Simulation summary

MACE-MPA-0 (machine-learned potential) gives HgZn3S2Se2 (space group Amm2) a cell volume per atom of 23.6 Å³/atom. PET-MAD-S 1.6 (machine-learned potential) gives HfZrTi2O8 (space group C222) a cell volume per atom of 12.8 Å³/atom. DFT (LDA) predicts that Hf3ZrS4Te4 (space group Cm) has a N(E) within ~0.4 eV of E_F of 0.216 states/eV per atom. Experimentally, CdTe (zinc blende, F-43m) has an electron affinity of 4.3 eV. DFT-PBE predicts that the (11-20) surface of wurtzite CdTe (film thickness 9.3 Å) has an electron affinity (EA) of 3.86 eV. Experimentally, NaTaO3 (Pm-3m) has a volume of 12.15 Å³/atom (diffraction). DFT-PBE predicts that cubic NaTaO3 (space group Pm-3m) has a cell volume per atom of 12.6 Å³/atom. DFT (LDA) gives an Al-on-Cu substitution in Cu1 S1 (space group P42/mmc) (substitution level 1/16) (remark: doubtful: it includes the strain energy of another functional's geometry) a substitution energy E_sub of -1.33 eV. WC gives Nb1 O8 Ta2 V1 (space group Cmm2) a magnetization M of 0.26 μB/atom. MACE-MPA-0 (machine-learned potential) gives the (1 1 0) surface of O5 Ta2 (space group Cmmm) (film thickness 3.7 Å) a surface formation energy of 0.56 J m⁻². DFT (r2SCAN) gives C1 Hf1 N2 Ti2 (space group Imm2) a N(E) within ~0.4 eV of E_F of 0.338 states/eV per atom. Experimentally, SiO2 (amorphous) has an ionisation energy of 9.4 eV. DFT-PBE predicts that the (010) surface of SiO2 (space group Pna21) (17.8 Å film) has an ionization energy of 8.05 eV. DFT-PBE gives a Si-on-Bi substitution in a sheet of Bi1 I1 Te1 (doped with 8.33% silicon, biaxially strained in-plane by +0.75%) (remark: doubtful) an ionization energy of 5.17 eV. hybrid DFT (HSE06) predicts that the (11-20) surface of AgInAsI (space group R3m) (8.6 Å film) has a computed smallest valence-to-conduction band gap at the same k-point of 2.113 eV.